According to r2SCAN meta-GGA, InAu3O2 (Pmma, No. 51) (ε_[001] = +0.75%, uniaxial) has a calculated band gap of 0.00 eV.
According to GW (G0W0@PBE), GeSiS4 (P-4m2, No. 115) has a calculated band gap of 2.65 eV.
According to BLYP, HfO2 (hafnium oxide) (C2/m, No. 12) has a calculated band gap of 4.89 eV. In the lab, HfO2 (phase not stated) shows a band gap of 5.8 eV (approximate).
According to HSE06@PBE, NaBrF2 (R-3m) (on the lattice of NaIF2) has a calculated band gap of 4.43 eV.
At the optB88-vdW level, a sheet of MoReS4 (+1% biaxial strain in its plane) shows a calculated band gap of 0.00 eV.
At the HSE06@PBE level, Si2GeO6 (C2) (-0.5% uniaxial strain along [010]) shows a calculated band gap of 6.59 eV.
At the PBE0@PBE level, La3YO6 (P3m1, No. 156) shows a calculated band gap of 6.51 eV.
At the HSE06 hybrid DFT level, WMoS2Se2 (P-6m2, No. 187) ((0001) biaxial strain, ε = -1.5%) shows a calculated band gap of 1.17 eV. In the lab, WMoS2Se2 (alloy, P63/mmc) shows an optical gap of 1.74 eV (nanostructure, UV-Vis absorbance).
According to HSE06@PBE, InLiMoO4 (Cm, No. 8) has a calculated band gap of 3.47 eV.
At the HSE06@PBE level, KCl (potassium chloride) (P6_3/mmc, No. 194) shows a calculated band gap of 5.97 eV. In the lab, KCl (Fm-3m) shows a band gap of 8.7 eV.
At the r2SCAN meta-GGA level, Pb2SnTiO6 (P4/mmm, No. 123) (under 3 GPa) shows a calculated band gap of 2.19 eV.
According to PBE0, Na6SbBi (P-6m2, No. 187) has a calculated band gap of 1.21 eV.